Simulation summary

La-Sc-Pt-Ga compound LaScPt2Ga2 in No. 164 | DFT-PBEsol | density of states within about 0.2 eV of the Fermi energy 0.591 states/eV per atom | modulus of rigidity (Hill average) 31.66 GPa | isotropic Young's modulus in the Voigt–Reuss–Hill (VRH) scheme 86.80 GPa | elastic modulus C11 213.2 GPa | elastic modulus C12 120.1 GPa | elastic modulus C13 68.48 GPa
scandium telluride (Sc2Te) in No. 139 | DFT-r2SCAN | a 4.110 Å | c-axis lattice parameter 16.09 Å | mass density 5.316 g cm⁻³ | mean NN distance 2.926 Å | minimum first-shell distance around Sc 2.906 Å | distance from Sc to its farthest first-shell neighbor 3.023 Å
Ca-Zr-Cu compound CaZrCu2 in No. 123 | DFT-PBEsol | elastic modulus C33 133.2 GPa | elastic modulus C44 30.87 GPa | free-carrier plasma energy averaged over all directions 4.068 eV | in-plane Drude plasma frequency 4.709 eV | direction-averaged ρλ 11.35 10⁻¹⁶ Ω m² | resistivity–mean free path product in the basal plane 8.570 10⁻¹⁶ Ω m²
Ba-Ag-In compound BaAgIn2 in No. 160 | DFT-r2SCAN | mass density 6.323 g cm⁻³ | mean NN distance 3.018 Å | a 4.793 Å | c-axis lattice parameter 18.80 Å | mean bond length between the Ba site and its 11 nearest neighbours 3.734 Å
Al4C2SSe in No. 82, +3.6% shear strain between [100] and [001] | DFT-r2SCAN (remark: without LO-TO splitting) | highest Γ-point phonon frequency 763 1/cm
cubic BaFeO3 | PBEsol+U | magnetic moment per atom 0.84 Bohr magnetons per atom; vs expt.: saturation moment per atom = 0.7 μB (cubic perovskite, powder, in a saturating field, magnetisation)
beta1-Cu3Al in Fm-3m, +2% biaxial strain in the (111) plane | EAM (force field) | strain-induced change in total energy 7.406 meV per atom | average in-plane stress (σxx + σyy)/2 (tensile > 0) 4.350 GPa
scandium tin sulfide (Sc2SnS4) in No. 166 | HSE06+D3(BJ) | calculated electronic band gap 0.00 eV
GePbSi6 in No. 8 | SG4 | density of states within about 0.2 eV of the Fermi energy 0.076 states/eV per atom
AlAs2Ga3Sb2 in No. 38 | DFT-PBEsol | longitudinal acoustic velocity (polycrystalline average) 4.514 km s⁻¹ | polycrystalline transverse sound velocity 2.570 km s⁻¹ | Debye temperature ΘD from the average sound velocity 288.4 K
Hf2P2SeTe in No. 44 | BEEF-vdW (remark: without LO-TO splitting) | highest Γ-point phonon frequency 298 1/cm
WPd4 in I4/m, on the lattice of WNi4 | DFT-r2SCAN | phonon-limited basal-plane resistivity at 300 K 9.955 μΩ cm | phonon contribution to the c-axis resistivity at 300 K 8.978 μΩ cm | electron-phonon coupling strength λ 0.239 | electron mean free path (EMFP) at 300 K 11.72 nm
Cd3Se2Te in C2, on the lattice of Hg3Se2Te | DFT-HSE06 | calculated electronic band gap 0.71 eV
GeSY2 in No. 122 | BEEF-vdW | ΔHf -1.02 eV atom⁻¹
CdHgMn2S3Se in No. 6 | DFT-HSE06 (remark: not the ground state) | ΔHf -0.83 eV atom⁻¹
NiCoO2 in R-3m, +3.6% biaxial strain in the (0001) plane | MACE-MPA-0 (machine-learned potential) | strain-induced change in total energy 13.59 meV per atom | average in-plane stress (σxx + σyy)/2 (tensile > 0) 4.218 GPa